{"compound": "W3TaS3Se5", "space_group": "P1", "system": "substitutional bismuth impurity at the tungsten site (next to 1 S and 5 Se), substitution level 1/6", "method": "LDA", "remark": "doubtful: it includes the strain energy of another functional's geometry", "substitution energy [eV]": 4.99}
{"compound": "Ga4Al2P3Sb3", "space_group": "P3m1", "system": "neutral Al vacancy (next to 3 P and 1 Sb), 36-atom cell, from the pure elements", "method": "MACE-MPA-0 (machine-learned potential)", "defect formation energy [eV]": 2.29}
{"compound": "L10 IrV", "space_group": "P4/mmm", "method": "vdW-DF-cx", "density of states within about 0.4 eV of the Fermi level [states/eV per atom]": 1.085}
{"compound": "SnSO5", "space_group": "C2/c", "method": "MACE-MPA-0 (machine-learned potential)", "energy of formation [eV per atom]": -1.55}
{"compound": "VLi2F6", "space_group": "P42/mnm", "system": "substitutional zinc impurity at the lithium site, substitution level 1/8", "method": "PBEsol", "substitution energy [eV]": 2.08}
{"compound": "FeMn2C6N6", "space_group": "P-31m", "system": "neutral missing nitrogen atom, calculated in a cell of 30 atoms", "method": "HSE06", "remark": "doubtful", "computed widest gap near the Fermi level [eV]": 2.857, "computed gap between filled and empty levels [eV]": 2.857, "net spin moment of the cell [μB]": 3, "largest spin moment on one atom [μB]": 4.530}
{"compound": "Al3IrTa2", "space_group": "P63/mmc", "system": "neutral iridium on the aluminum site, 36-atom simulation cell, with respect to the elemental phases", "method": "PBEsol", "defect formation energy [eV]": -0.22}
{"compound": "HfBe2(11-20) surface", "space_group": "P6/mmm", "system": "3.8 Å thick layer", "method": "HSE06", "computed band gap [eV]": 0.00}
{"compound": "Pb2AlHf5", "space_group": "I4/mcm", "method": "PET-MAD-S 1.6 (machine-learned potential)", "lowest optical phonon at the zone centre (negative if imaginary) [cm⁻¹]": 44.31}
{"compound": "La12AgAu2Zn6Al3", "space_group": "C2", "method": "r2SCAN", "volume [Å³ per atom]": 27.0}
{"compound": "tetragonal spinel Rh2CuO4", "method": "r2SCAN", "density of states within about 0.4 eV of the Fermi level [states/eV per atom]": 0.683, "spin polarisation near the Fermi level [%]": -46.06, "largest spin moment on one atom [μB]": 0.370, "measured": "ordered moment 0.56 μB (tetragonally distorted spinel, powder, for Cu, 4 K, neutron scattering)"}
{"compound": "KNa2Cu3P2", "space_group": "R-3m", "system": "neutral P vacancy, 32-atom cell, from the pure elements", "method": "HSE06", "remark": "doubtful: it includes the strain energy of another functional's geometry", "defect formation energy [eV]": 3.35}
{"compound": "Ni2Mo", "system": "(001) slab, t_film ≈ 8 Å, surface ∥ parent {0001}_hex, Pd replacing the outermost Ni", "method": "PBEsol", "work function [eV]": 5.27}
{"compound": "kesterite ZnCu2GeS4", "space_group": "I-4", "system": "substitutional arsenic impurity at the germanium site, substitution level 1/4", "method": "r2SCAN", "substitution energy [eV]": 1.70}
{"compound": "Ca2MgPAs", "space_group": "Cmc21", "system": "(010) surface, 7.9 Å film", "method": "PBEsol", "computed band gap [eV]": 1.13}
{"compound": "InPd2(110) surface", "space_group": "C2/m", "system": "3.7 Å thick layer", "method": "PBEsol", "work function [eV]": 4.45}
{"compound": "Sb3AsS6", "space_group": "Pmc21", "system": "two-dimensional (2D) nanosheet, 1 ML", "method": "rVV10", "mean distance to the nearest neighbour [Å]": 2.505, "height between the outermost atoms [Å]": 5.632, "lattice constant a [Å]": 3.833, "lattice constant b [Å]": 9.857}
{"compound": "La3SO3", "space_group": "R-3", "system": "neutral missing sulfur atom, calculated in a cell of 28 atoms", "method": "r²SCAN+D3(BJ)", "computed widest gap near the Fermi level [eV]": 2.632, "computed gap between filled and empty levels [eV]": 0.339}
{"compound": "TiY5N6", "space_group": "C2/m", "system": "substitutional sulfur impurity at the nitrogen site (site 1 of 2), substitution level 1/18", "method": "OFR2", "remark": "doubtful: it includes the strain energy of another functional's geometry", "substitution energy [eV]": 0.80}
{"compound": "BaSrGe2N4", "space_group": "I-4", "method": "r2SCAN", "density [g/cm³]": 5.842, "mean distance to the nearest neighbour [Å]": 2.080, "lattice constant a [Å]": 5.740, "lattice constant c [Å]": 7.355, "mean distance from Ge to its 4 nearest neighbours [Å]": 1.882}
{"compound": "BiCuBa(11-20) surface", "space_group": "P-6m2", "system": "11.6 Å thick layer", "method": "HSE06", "computed band gap [eV]": 0.48}
{"compound": "Ir3Mo", "space_group": "P63/mmc", "system": "substitutional niobium impurity at the molybdenum site, 25% Nb substitution", "method": "MS0", "density of states within about 0.4 eV of the Fermi level [states/eV per atom]": 0.509}
{"compound": "Pt3ScLa2Si4", "space_group": "P-4m2", "system": "neutral missing lanthanum atom, 30-atom simulation cell, with respect to the elemental phases", "method": "optB88-vdW", "remark": "doubtful: it includes the strain energy of another functional's geometry", "defect formation energy [eV]": 4.65}
{"compound": "3R-InSe", "system": "two-dimensional (2D) nanosheet, 3L", "method": "r²SCAN+D3(BJ)", "ionization potential [eV]": 5.76}